crystal	symmetry	system	functional	remark	computed E_gap [eV]	measured
GaAl2Sb3	P3m1, trigonal	uniaxial [0001] strain of -1.2%	GW (G₀W₀@PBE)	-	0.71	-
ZrNbN2	P-1, triclinic	-	DFT-r2SCAN	-	0.00	-
SnS	Imm2, orthorhombic	-	rev-vdW-DF2	-	0.00	SnS (Pnma): band gap = 1.06 eV (single crystal, XPS and inverse photoemission)
HfSSe	P3m1, trigonal	-	GW (G₀W₀@PBEsol)	-	1.23	-
ordered Cd0.5Zn0.5O	P3m1, trigonal	(0001) in-plane biaxial strain of +1.2%	LAK	-	0.62	-
BAlAsBi	P3m1, trigonal	-	DFT-HSE06	-	0.00	-
InI	-	freestanding sheet	HSE06@PBE	-	2.54	-
W2Sn2S3Se5	P3m1, trigonal	-	SCAN	-	0.00	-
rock-salt ScN	Fm-3m	+1.2% biaxial strain in the (001) plane	DFT-PBE	-	0.00	unstrained ScN (Fm-3m): band gap = 0.9 eV
WMoS2Se2	P-6m2, hexagonal	(0001) in-plane biaxial strain of -1.5%	HSE06@PBE	-	1.26	WMoS2Se2 (alloy, P63/mmc): optical gap = 1.74 eV (nanostructure, UV-Vis absorbance)
Pb2TiSnO6	I4mm, tetragonal	-	DFT-r2SCAN	-	2.93	-
YGaAl2N4	Pm, monoclinic	-	WC	-	2.06	-
InTe	Pnnm, orthorhombic	-	TPSS	doubtful: the gap is so narrow that the bands may be crossed or inverted	0.02	InTe (I4/mcm): band gap = 0.22 eV (polycrystal, optical absorption)
rhombohedral LaAlO3	R-3c	at 3 GPa	DFT-PBE	-	4.02	LaAlO3 (perovskite, R-3c) at ambient pressure: band gap = 5.6 eV
Sr2TiRuO6	P4/mmm, tetragonal	lattice fixed to that of Sr2HfRuO6	DFT (LDA)	-	0.00	-
Na2VAlO4	C2/m	no spin	DFT-r2SCAN	-	0.00	-
Fe3CoB4	Imm2, orthorhombic	+1% uniaxial deformation along [100], cell otherwise fixed	revPBE	-	0.00	-
ordered Ge0.125Si0.875	Pm, monoclinic	uniaxial [001] strain of +1.2%	DFT-r2SCAN	-	0.39	-
Cs4SnPI3	P-6m2	+1.5% uniaxial strain along [0001], other dimensions held	DFT (LDA)	-	0.00	-
SnSi3O8	Immm	-	DFT-HSE06	-	5.21	-
Mn2P2S3Se3	R3, rhombohedral	+1% equibiaxial strain in (0001), other strain components zero	DFT-HSE06	-	2.63	-
GeSb2Se2Te2	R3m, rhombohedral	+1.6% equibiaxial strain in (0001), other strain components zero	DFT (LDA)	doubtful: the gap is so narrow that the bands may be crossed or inverted	0.13	-
SnSiO4	C2221	+2% biaxial strain in the (001) plane, other dimensions held	WC	-	3.07	-
BaCuP	P63/mmc, hexagonal	+1% uniaxial deformation along [0001], cell otherwise fixed	DFT-PBE	-	0.00	-